Simulation summary

| Formula | Symmetry | Case | Theory | Remark | Result | measured |
|---|---|---|---|---|---|---|
| sanmartinite (O4WZn) | - | ε_[001] = -2.4%, uniaxial | r²SCAN | - | static permittivity 17 | unstrained O4WZn (P2/c): static permittivity 15 (microwave permittivity) |
| monoclinic Pb5Si3 | Cm | in the unit cell of Sn5Si3 | WC | - | density of states within about 0.2 eV of the Fermi level 0.128 states/eV per atom | - |
| tetragonal BeGe2P4Pb | I-4 | - | HISS | - | calculated band gap 0.0 eV | - |
| monoclinic HgPbSeTe | Cm | - | HISS | - | hole mass (harmonic mean over directions) 0.257 m_e | - |
| Hf2MoPd | P4/mmm | - | HISS | - | bulk modulus 161 GPa | - |
| SrAu2Zn | R-3m | - | PBEsol | - | lowest optical phonon at the zone centre (negative if imaginary) 69.23 cm⁻¹; resistivity from phonons at 300 K (in the basal plane) 8.683 μΩ cm; resistivity from phonons at 300 K (along c) 33.29 μΩ cm; electron-phonon coupling constant λ 0.386; electrons' mean free path at 300 K 11.71 nm | - |
| ε-OTi | - | (0001) biaxial strain, ε = +1.5% | HSE06 | - | density of states within about 0.2 eV of the Fermi level 0.069 states/eV per atom; energy relative to the unstrained cell 7.142 meV/atom; mean in-plane stress, positive in tension 7.217 GPa | - |
| orthorhombic ordered PbSe0.25Te0.75 | Pmmm | - | HSE06 | - | energy of formation -0.5 eV per atom | - |
| delafossite CuO2Sc | R-3m | - | HISS | - | calculated smallest direct gap 4.362 eV | optical gap 3.88 eV (3-layer polytype, powder, UV-vis absorption spectra) |
| monoclinic Ag2AuF6K3 | C2/m | - | r2SCAN+D3(BJ)-ATM | without LO-TO splitting | top optical phonon 526 cm⁻¹ | - |
| trigonal Al2GaN3 | P3m1 | ε_[0001] = -1%, uniaxial | TASK | - | calculated band gap 4.3 eV | Al2GaN3 (alloy, P63mc): band gap 4.87 eV (film, optical transmittance and reflectance) |
| cubic BaF6Si | Fm-3m | - | PET-MAD-S 1.6 (machine-learned potential) | - | volume 20 Å³ per atom | BaF6Si (R-3m): volume 13.08 Å³/atom (diffraction) |
| tetragonal ordered Al0.25Ga0.75Y | P4/mmm | - | MGGAC | - | density of states within about 0.2 eV of the Fermi level 0.324 states/eV per atom | - |
| Ca2ThTe2S2 | Cmmm | - | WC | - | hole mass (harmonic mean over directions) 0.392 m_e | - |
| cubic AlIrMgZr | F-43m | - | HSE06 | - | calculated band gap 1.4 eV | - |
| A15 BiNb3 | - | - | PBEsol | - | highest zone-centre vibration of the computed cell 223.6 cm⁻¹; Poisson's ratio (Hill average) 0.314; longitudinal speed of sound in a polycrystal 5.029 km/s; transverse speed of sound in a polycrystal 2.621 km/s; elastic Debye temperature 329.1 K | - |